First-principles data

[r2SCAN+rVV10] HfWMo2S8 in C2: crystallographic density D_x = 5.893 g/cc, average nearest-neighbor distance = 2.420 Å, length of lattice vector a = 6.574 Å, b-axis length = 11.32 Å, c-axis length = 6.358 Å, ∠(a, c) of the conventional cell = 105.1 deg
[SevenNet-l3i5+D3(BJ) (machine-learned potential)] SbBr3 (antimony(III) bromide) in P-1, under 4 GPa: lowest Γ-point phonon frequency excluding acoustic modes (imaginary reported as negative) = 18.53 cm⁻¹
[r²SCAN] In3Se2S2 in C2/m, (001)-plane biaxial strain: -4.5% (remark: without LO-TO splitting): highest-frequency Γ mode without LO–TO splitting = 264 cm⁻¹
[PBEsol] BaScSb in P4/nmm (remark: without LO-TO splitting): highest-frequency Γ mode without LO–TO splitting = 226 cm⁻¹
[SG4] ScInS2 in R3m, (0001)-plane biaxial strain: -3.6%: mean atomic volume = 20.2 Å³ per atom
[HSE06] La4NAsSb2 in P2/m: mean density of states in a window of roughly ±0.2 eV centred on E_F = 0.093 states/eV per atom
[SevenNet-l3i5 (machine-learned potential)] ordered In0.8Al0.2N in Imm2, uniaxial strain ε = +1.2% along [010]: mean atomic volume = 15.0 Å³ per atom
[PBEsol] W8Al3C in P422: heat of formation = 0.29 eV atom⁻¹
[HSE06] Ag5Cu in P4/mmm: mean atomic volume = 16.8 Å³ per atom
[PET-MAD-S 1.6 (machine-learned potential)] MgSn2ZnTe4 in C2/m: mean atomic volume = 28.5 Å³ per atom
[LDA] Ti2TaW5 in C2/m: mean density of states in a window of roughly ±0.2 eV centred on E_F = 0.957 states/eV per atom
[PBEsol] Cu2ZrS3 in C2/m: lowest Γ-point phonon frequency excluding acoustic modes (imaginary reported as negative) = 24.34 cm⁻¹
[PBEsol] Mn2P (dimanganese phosphide) in P4/nmm (remark: not the ground state): lowest Γ-point phonon frequency excluding acoustic modes (imaginary reported as negative) = 153.4 cm⁻¹
[r²SCAN] Y3ScC2Te2 in P3m1 (remark: doubtful): basal-plane ρ_e-ph at room temperature = 94.75 μΩ·cm, phonon contribution to the c-axis resistivity at room temperature = 296.1 μΩ·cm, electron-phonon coupling strength λ = 0.273, mean free path l_e of conduction electrons at room temperature = 6.713 nm
[PET-OMat-S (machine-learned potential)] PdCu2Al in F-43m: heat of formation = -0.38 eV atom⁻¹
[PBEsol] BaSrCa2O2Se2 in P3m1 (remark: without LO-TO splitting): highest-frequency Γ mode without LO–TO splitting = 546 cm⁻¹
[PBEsol] Mg2SiGeO6 in C2/m: calculated electronic band gap = 3.62 eV
[r2SCAN+D3(BJ)] HfSnSe2Te2 in C2/m, (100)-plane biaxial strain: -1% (remark: doubtful: it relaxed to a cell whose proportions differ from the given one's by over 8%): mean atomic volume = 29.5 Å³ per atom
[HISS] BaRh2Cd in R-3m: calculated electronic band gap = 0.00 eV
[r²SCAN] CoSn2 (cobalt distannide) in I4/mcm, uniaxial strain ε = +2.4% along [100]: lowest Γ-point phonon frequency excluding acoustic modes (imaginary reported as negative) = 97.71 cm⁻¹
[PBEsol] MoRu4Al3 in P4/mmm: lowest Γ-point phonon frequency excluding acoustic modes (imaginary reported as negative) = 141.2 cm⁻¹, basal-plane ρ_e-ph at room temperature = 12.15 μΩ·cm, phonon contribution to the c-axis resistivity at room temperature = 16.61 μΩ·cm, electron-phonon coupling strength λ = 0.223, mean free path l_e of conduction electrons at room temperature = 14.03 nm
[r²SCAN] Ta2MoO8 in Cmm2, same cell size and shape as V2MoO8: calculated smallest valence-to-conduction band gap at the same k-point = 2.205 eV
[PBEsol] SrNiF6 in R-3m, under 4 GPa: mean atomic volume = 11.4 Å³ per atom; vs experiment: SrNiF6 (R-3m) at ambient pressure: volume 12.02 Å³/atom (diffraction)
[PBEsol] SrGdAu2Ga2 in P-3m1: mean atomic volume = 22.4 Å³ per atom
[HISS] CaMgAu2Sn in I-4m2, same cell size and shape as SrMgAu2Sn: mean density of states in a window of roughly ±0.2 eV centred on E_F = 0.414 states/eV per atom
[PBEsol] NaBaSF in P4/nmm, +1.2% uniaxial strain along [001]: mean atomic volume = 22.0 Å³ per atom
[HSE06] TaRu4Al3 in P4/mmm (remark: doubtful: it includes the strain energy of another functional's geometry): heat of formation = -0.94 eV atom⁻¹
[PET-MAD-S 1.6 (machine-learned potential)] BaCdCu2Zn in F222: mean atomic volume = 21.6 Å³ per atom
[HSE06] Mg3Te2S in Cc, under 1 GPa: calculated electronic band gap = 3.26 eV
[B3LYP] MgZn4Se3Te2 in R3m: calculated electronic band gap = 1.78 eV
[r²SCAN] BaRhO6I in P312, +6.75% shear strain between [11-20] and [0001]: average nearest-neighbor distance = 2.003 Å, shortest center-to-vertex distance in the I coordination polyhedron = 1.911 Å, longest I bond length in the first coordination shell = 1.916 Å
[r²SCAN] NiAl3 (nickel trialuminide) in C2/m: shortest center-to-vertex distance in the Al coordination polyhedron = 2.547 Å, longest Al bond length in the first coordination shell = 2.801 Å